MACE-MPA-0 (machine-learned potential) run on W5Te8 (space group C2/m) finished: V/N = 24.0 A^3/atom
PBEsol run on hcp Sn (space group P6_3/mmc) finished: calculated E_g = 0.00 eV [observed: Sn (Fd-3m): band gap = 0 eV (at an unstated temperature)]
PBEsol run on Fe13Ge3 (space group Pm-3m), +1.5% biaxial strain in the (001) plane finished: V/N = 11.2 A^3/atom
BEEF-vdW run on MnPt5Ga4 (space group P4/mmm) finished: magnetic moment = 0.42 μB per atom
PBEsol run on NbV4Rh5 (space group P4/mmm) finished: enthalpy of formation = -0.38 eV atom⁻¹
SevenNet-0 (machine-learned potential) run on TiWCo9Cu (space group R3m) finished: C44 = 54.90 GPa, Hill-averaged Poisson ratio = 0.366, longitudinal sound speed in the polycrystalline material = 5.386 km s⁻¹, polycrystalline shear wave velocity = 2.479 km s⁻¹, Debye temperature derived from elastic moduli = 366.6 K
r2SCAN+rVV10 run on InB2N3 (space group P6_3/m) finished: unit-cell parameter a = 4.880 Å, c-axis length = 6.378 Å, ρ_calc = 4.506 g/cm^3, average nearest-neighbour interatomic distance = 1.560 Å
LDA run on CdPb4Te5 (space group I4/mmm) finished: V/N = 31.3 A^3/atom
PBEsol run on Ru2Co3Si10 (space group R-3m), at 2.5 GPa finished: near-Fermi-level density of states (DOS, window half-width ≈ 0.4 eV) = 0.388 states/eV per atom
LDA run on SnPbMg2Se2Te2 (space group P3m1), -3% biaxial strain in the (0001) plane (remark: doubtful) finished: average electron effective mass = 0.33 m0
HSE06 run on BaLi4P2 (space group R-3m) finished: calculated E_g = 1.36 eV
HSE06 run on CaInSn (space group P6_3/mmc) finished: enthalpy of formation = -0.41 eV atom⁻¹